DFT results

At the OFR2 level, Ba2Au3Ga (Pmm2) shows a density of states within about 0.2 eV of the Fermi level of 0.557 states/eV per atom.
According to BLYP, orthorhombic WRu (No. 51) (lattice fixed to that of WPt) has a density of states within about 0.2 eV of the Fermi level of 1.250 states/eV per atom and a mean Fermi velocity of 3.570 10⁵ m/s.
According to DFT (LDA), tetragonal TiNbAgAl5 (No. 123) has a density of states within about 0.2 eV of the Fermi level of 0.779 states/eV per atom.
At the DFT-PBEsol level, cubic LaYAuZn (No. 216) shows a density of states within about 0.2 eV of the Fermi level of 0.866 states/eV per atom and a mean Fermi velocity of 3.951 10⁵ m/s.
At the SOGGA level, cubic Cu3BiS4 (No. 215) shows a density of states within about 0.2 eV of the Fermi level of 0.574 states/eV per atom, a shear modulus (Hill average) of 14.24 GPa, a Young's modulus (Hill average) of 40.37 GPa, an elastic constant C11 of 99.57 GPa, an elastic constant C12 of 72.64 GPa and an elastic constant C44 of 14.78 GPa.
At the DFT-r2SCAN level, rock-salt scandium monoselenide shows a density of states within about 0.2 eV of the Fermi level of 0.608 states/eV per atom, a mean Fermi velocity of 6.610 10⁵ m/s, a Drude plasma energy (mean over directions) of 6.006 eV, a resistivity times mean free path, ρλ (mean over directions) of 9.594 10⁻¹⁶ Ω m² and an energy relative to the P63/mmc structure of 34.41 meV/atom.
According to rMS-RPBEl, D03 triiron silicide has a density of states within about 0.2 eV of the Fermi level of 0.717 states/eV per atom, a mean Fermi velocity of 2.703 10⁵ m/s, a spin polarisation near the Fermi level of -11.39 % and a largest spin moment on one atom of 2.571 μB. Experiment gives Fe3Si (Fm-3m) an ordered moment of 2.4 μB (for Fe).
According to vdW-DF2, tetragonal SrLa2Hg3 (No. 123) ([100]–[001] shear strain: +4.5%) has a density of states within about 0.2 eV of the Fermi level of 1.001 states/eV per atom, an energy relative to the unstrained cell of 3.871 meV/atom and a shear stress of 0.894 GPa.